Simulation summary

GaSCl (space group Amm2, no. 38) / r2SCAN+D3(BJ) / V/N: 26.0 Å³ per atom
C13H17Br2N5O2Pt (space group P-1, no. 2) / rVV10 / V/N: 11.0 Å³ per atom
C4H5N3Se (space group P-1, no. 2) / rVV10 / V/N: 10.9 Å³ per atom
WMoSSe2Te (space group P3m1), +2% biaxial strain in the (0001) plane / BEEF-vdW / V/N: 23.3 Å³ per atom
Ti2Al7 (space group Fmmm, no. 69) / GGA-PBEsol / V/N: 15.8 Å³ per atom
lithium tetraselenophosphate (space group Pmn2_1, no. 31) / PBE0 / V/N: 23.2 Å³ per atom
Ag2Se3 (space group R-3m) / rVV10 / V/N: 21.9 Å³ per atom
Pb8Cd2SeS5Te4 (space group Cm) / GGA-PBEsol / V/N: 27.5 Å³ per atom
H4Hg2N2BrCl (space group Pmm2, no. 25) / r2SCAN+D3(BJ) / V/N: 15.8 Å³ per atom
SiSn (space group I-4m2, no. 119) / GFN1-xTB (tight binding) / V/N: 18.9 Å³ per atom
BaAgBi (space group P63/mmc), +1.5% biaxial strain in the (11-20) plane / GGA-PBEsol / V/N: 32.6 Å³ per atom [expt.: unstrained BaAgBi (P63/mmc): volume 32.17 Å³/atom (293 K, diffraction)]
Sn3GeSe4 (space group R3m, no. 160), +1% uniaxial strain along [0001] / LDA / V/N: 25.2 Å³ per atom
Al3PAs2 (space group Immm) / LDA / V/N: 17.0 Å³ per atom
CsAuS2O8 (space group P-1, no. 2) / MACE-MPA-0 (machine-learned potential) / V/N: 17.6 Å³ per atom [expt.: CsAuS2O8 (P21/c): volume 16.11 Å³/atom (diffraction)]
CuGaSi2O6 (space group R3) / HSE06 / V/N: 8.9 Å³ per atom
TaCo5Al4 (space group P4/mmm, no. 123), at 3 GPa / GGA-PBEsol / V/N: 11.6 Å³ per atom
CuAsS4 (space group C2/m, no. 12) / rev-vdW-DF2 / V/N: 18.4 Å³ per atom
MnCoAl2 (space group P4/mmm, no. 123) / rVV10 / V/N: 12.2 Å³ per atom
TiCo4Ge3 (space group I4/mmm) / HSEsol (remark: doubtful) / V/N: 11.9 Å³ per atom
IrCu2Al4 (space group Cmmm, no. 65), at 1.5 GPa / GGA-PBEsol / V/N: 14.1 Å³ per atom
alpha-cobalt (space group P6_3/mmc, no. 194), spins parallel / AM05 / V/N: 10.3 Å³ per atom [expt.: Co (P63/mmc): volume 11.08 Å³/atom (diffraction)]
Ru6Al5Si (space group Cmmm, no. 65) / HSEsol / V/N: 12.7 Å³ per atom
ZrGe (space group Pnma) / r²SCAN / V/N: 18.8 Å³ per atom
Ca2CoNi3 (space group C2/m, no. 12), +2.4% uniaxial strain along [010] / r²SCAN / V/N: 15.5 Å³ per atom